Within DFT-PBEsol, AgMnS2 (space group R3m, no. 160) is found to have a calculated band-gap energy of 0.0 eV.
MoNi3 (space group Pmmn) (+2.4% biaxial strain in the (001) plane, other dimensions held) was studied in DFT-HSE06, where its calculated band-gap energy equals 0.0 eV.
When unstrained PbO (tetragonal alpha-PbO (litharge), P4/nmm) is measured, the band gap is 1.8 eV (single crystal, reflectivity). Within MN15, litharge (PbO) (+2% uniaxial strain parallel to [100]) is found to have a calculated band-gap energy of 3.4 eV.
BaCaHf2O6 (space group Pmm2, no. 25) was studied in DFT-r2SCAN, where its calculated band-gap energy equals 4.2 eV.
Within DFT-HSE06, In4NPBi2 (space group P3m1, no. 156) (at 2 GPa) is found to have a calculated band-gap energy of 0.0 eV.
Within rSCAN, Al2B2NAs3 (space group Amm2) is found to have a calculated band-gap energy of 0.0 eV.
Within DFT-HSE06, Na2TiF6 (space group P-31m) is found to have a calculated band-gap energy of 7.1 eV.
Within DFT-HSE06, Cd3HgS2Te2 (space group R3m) is found to have a calculated band-gap energy of 0.5 eV.